When Ba2MoO5 (Pnma) is calculated with r2SCAN+rVV10, the shear modulus G is 48 GPa and the elastic modulus is 124 GPa.

When silica (P-62c) is calculated with DFT (PBE), the V/N is 20.0 Å3/atom. When SiO2 (P3221) is measured, the volume is 12.57 Å³/atom (diffraction).

When Cs2MnV2O6Cl2 (Cmm2) is calculated with r2SCAN+U, the V/N is 21.1 Å3/atom.

When Cs2YI2Cl4 (I4/mmm) is calculated with r2SCAN+rVV10, the ΔH_f is -2.01 eV per atom.

We ran DFT (r2SCAN) on As2SeS2 (Cmc21) and found that its electronic dielectric constant is 7.20.

We ran DFT (r2SCAN) on KAgNb2O6 (R3m) and found that its V/N is 12.8 Å3/atom.

When potassium hexafluorohafnate (Cmcm) is calculated with DFT (r2SCAN), the V/N is 14.2 Å3/atom.

We ran DFT (PBE) on LiLa2BiO6 (P21/c) and found that its V/N is 14.2 Å3/atom.

We ran r2SCAN+U on Sr2VO(AsO4)2 (Cc) and found that its V/N is 13.0 Å3/atom.

We ran DFT (PBE) on Sr4Hf3O10 (I4/mmm) and found that its ΔH_f is -3.23 eV per atom.

We ran DFT (r2SCAN) on Rb2MnCrO4 (Pc) and found that its V/N is 17.4 Å3/atom.

When DyMgCu2 (Fm-3m) is calculated with DFT (PBE), the D_calc is 7.09 g cm⁻³, the formation energy ΔE_cp relative to the most competing phases is 22 meV atom⁻¹ and the total density of states (TDOS) at E_F is 0.82 per eV per atom.